DFT results

SnTiCaSrO6 (space group Pmmm), under an applied pressure of 5 GPa by PET-OMAD-S+D3(BJ) (machine-learned potential) => V/N 11.8 Å3/atom
NiCo3Fe4 (space group Pmm2), biaxial ε_∥ = +1%, (010) plane by PBEsol => V/N 11.0 Å3/atom
hexagonal ZrP (space group P63/mmc) by PBEsol => V/N 18.1 Å3/atom [measured: ZrP (Fm-3m): volume = 18.30 Å³/atom (diffraction)]
BP (space group P-6m2), biaxial ε_∥ = +1%, (0001) plane by GFN1-xTB (tight binding) => V/N 16.2 Å3/atom [measured: unstrained BP (F-43m): volume = 11.68 Å³/atom (diffraction)]
Al2CuAg (space group R3m), biaxial ε_∥ = -2%, (11-20) plane by PBE => V/N 15.3 Å3/atom
beta-Sn by GFN1-xTB (tight binding) => V/N 22.2 Å3/atom [measured: volume = 27.05 Å³/atom (diffraction)]
AgZr3 (space group Pm-3m), biaxial ε_∥ = -1.5%, (001) plane by revPBE => V/N 21.5 Å3/atom [measured: unstrained AgZr3 (P4/mmm): volume = 20.78 Å³/atom (diffraction)]
B2 RuAl (space group Pm-3m) by PBEsol => V/N 13.2 Å3/atom [measured: volume = 13.39 Å³/atom (diffraction)]
SnSi2CGe2 (space group Cm), +2.4% biaxial strain in the (001) plane by r²SCAN => V/N 19.5 Å3/atom
NbTaK2O6 (space group P4/mmm) by PBE => V/N 13.0 Å3/atom
SnSiPAs (space group R3m) by LDA => V/N 21.4 Å3/atom
WVSi4 (space group Cmmm), [100] axis strained uniaxially by -0.5% by r²SCAN => V/N 13.0 Å3/atom
NbScO4 (space group P-4m2), under an applied pressure of 5 GPa by BLYP => V/N 10.9 Å3/atom
BaAl2ZrO6 (space group R32), at 3 GPa by PET-OMAD-S (machine-learned potential) => V/N 10.6 Å3/atom
LaLi2AlO4 (space group C2/m), at 10 GPa by PBEsol => V/N 10.9 Å3/atom
CdPbTe2 (space group C2/m), biaxial ε_∥ = -0.5%, (001) plane by PBE => V/N 31.5 Å3/atom